First-principles data

Calculations on orthorhombic perovskite EuNbO3 with r²SCAN yield a volume per atom of 13.0 Å^3/atom. In experiments on it, the volume is 12.99 Å³/atom (300 K, diffraction).
Calculations on MnFe2S4 [I-4] with r²SCAN yield a volume per atom of 21.3 Å^3/atom.
With GGA-PBE, we obtain for YCo4B4 [P42/nmc] a volume per atom of 9.7 Å^3/atom.
With GGA-PBE, we obtain for Na2HgSnS4 [Pmn21] a volume per atom of 28.1 Å^3/atom.
With r2SCAN+rVV10, we obtain for cubic MgZrF6 a volume per atom of 15.8 Å^3/atom.
Calculations on FeGaSb2 [I-42d] with r²SCAN yield a volume per atom of 28.0 Å^3/atom.
With r²SCAN, we obtain for Er2NiSb2 [R3m] a volume per atom of 24.1 Å^3/atom.
Calculations on CrNiSi [Pnma] (no spin) with r²SCAN yield a volume per atom of 11.4 Å^3/atom.
With r²SCAN, we obtain for K2CoH7 [Imm2] a volume per atom of 13.1 Å^3/atom.
Calculations on LiNb2Se4 [P-3m1] with r2SCAN+rVV10 yield a volume per atom of 19.7 Å^3/atom.
With r²SCAN, we obtain for AuCd [I213] a volume per atom of 20.0 Å^3/atom. Measurements on AuCd (Pm-3m) find a volume of 18.30 Å³/atom (diffraction).
With PBE+D3, we obtain for N2S4O4 [P1] a volume per atom of 17.1 Å^3/atom.
Calculations on NpO3 [R-3m] with r²SCAN yield a volume per atom of 10.1 Å^3/atom.
Calculations on SrCd2I6 [P-3m1] with r2SCAN+rVV10 yield a volume per atom of 38.5 Å^3/atom.
Calculations on LiAgF4 [C2/m] with HSE yield a volume per atom of 12.7 Å^3/atom.
With r2SCAN+U, we obtain for rhombohedral BaTiO3 a volume per atom of 13.0 Å^3/atom. When it is measured, the volume is 12.83 Å³/atom (diffraction).
Calculations on BeSiF6 [Fm-3m] with r2SCAN0 yield a volume per atom of 9.9 Å^3/atom.
Calculations on K2InBi [Ibca] with r²SCAN yield a volume per atom of 39.8 Å^3/atom.
With r²SCAN, we obtain for Na6Ga5As5O3 [R3m] a volume per atom of 19.1 Å^3/atom.
Calculations on orthorhombic-II HfO2 with HSE yield a volume per atom of 9.9 Å^3/atom. In the lab, HfO2 (P21/c) shows a volume of 11.53 Å³/atom (diffraction).
With r2SCAN0, we obtain for Si2O3(SO4) [C2] a volume per atom of 14.2 Å^3/atom.
Calculations on BeCrO4 [I-4] (no spin) with GGA-PBE yield a volume per atom of 16.9 Å^3/atom.
With HSE, we obtain for LiLa2TaO6 [P21/c] a volume per atom of 13.0 Å^3/atom.
With r²SCAN, we obtain for LuHf2TaO8 [P1] a volume per atom of 11.6 Å^3/atom.
With r2SCAN+rVV10, we obtain for ordered Mg0.5Cd0.5Te [Pmc21] a volume per atom of 34.0 Å^3/atom.
Calculations on MoO3 [P63/m] with r2SCAN+rVV10 yield a volume per atom of 15.0 Å^3/atom. Experimentally, MoO3 (Pnma) has a volume of 12.68 Å³/atom (293 K, diffraction).
With GGA-PBE, we obtain for La2SnS5 [Pbam] a volume per atom of 22.9 Å^3/atom.
Calculations on Hf2Ti3Si3 [P63/mcm] with r²SCAN yield a volume per atom of 17.0 Å^3/atom.
With r²SCAN, we obtain for CsCrO3Cl [Pnma] a volume per atom of 21.8 Å^3/atom.
Calculations on NaV2HSe2 [Amm2] with r2SCAN+rVV10 yield a volume per atom of 17.8 Å^3/atom.
With r²SCAN, we obtain for Zr8H9 [F-43m] a volume per atom of 12.7 Å^3/atom.
Calculations on BaHfF6 [Pmma] with r2SCAN+rVV10 yield a volume per atom of 13.3 Å^3/atom.